Computed values

At the RPBE level, CoPtTe2 (space group P-3m1, no. 164) shows a calculated bandgap of 0.00 eV.
According to HSE06@PBE, rock-salt AgCl (space group Fm-3m, no. 225) ((110) plane strained biaxially by +1.5%) has a calculated bandgap of 2.27 eV. Experimentally, unstrained AgCl (Fm-3m) has a band gap of 3.25 eV (0 K, indirect).
According to TPSS, Ga2Al3N5 (space group I-4m2) (at 6 GPa) has a calculated bandgap of 2.99 eV. Measurements on Al0.6Ga0.4N (alloy, wurtzite, P63mc) find a band gap of 4.72 eV (film, 295 K, optical transmission).
According to revPBE, Na2ZnGe (space group Cmcm, no. 63) (+3.6% [010]/[100] shear strain) has a calculated bandgap of 0.00 eV.
At the PBE level, ScNi6C2Te2 (space group Pm, no. 6) ((100) plane strained biaxially by +1.2%) shows a calculated bandgap of 0.00 eV.
According to LDA, Ge2Si (space group Imm2) (at 2 GPa) has a calculated bandgap of 0.43 eV.
According to rSCAN, B1 LaAs (ε_[111] = +1%, uniaxial) (remark: doubtful: so small a gap may close between the k-points) has a calculated bandgap of 0.03 eV.
At the PBEsol level, Ti6AlInC2 (space group Pmma, no. 51) ((100) plane strained biaxially by +1.5%) shows a calculated bandgap of 0.00 eV.
According to PW91, YAlO3 (space group R-3c, no. 167) has a calculated bandgap of 5.12 eV.
According to r2SCAN+rVV10, AlBN2 (space group P-6m2) has a calculated bandgap of 2.79 eV.
According to PW91, Ti3Nb2N5 (space group R-3m, no. 166) has a calculated bandgap of 0.00 eV.
At the PBE+D3(BJ) level, Na4Ga4SSe7 (space group P3m1) shows a calculated bandgap of 0.00 eV.
At the PBEsol level, antifluorite Li2Se (space group Fm-3m, no. 225) ((110) plane strained biaxially by +1.5%) shows a calculated bandgap of 2.76 eV.
At the PBEsol level, TaTiC2 (space group R-3m, no. 166) shows a calculated bandgap of 0.00 eV.
According to LDA (VWN)+SOC, FeAl2 (space group I4/mmm, no. 139) (lattice parameters set to RuAl2 values) has a calculated bandgap of 0.00 eV.
According to vdW-DF-C09, ZrWMo (space group Imma) has a calculated bandgap of 0.00 eV.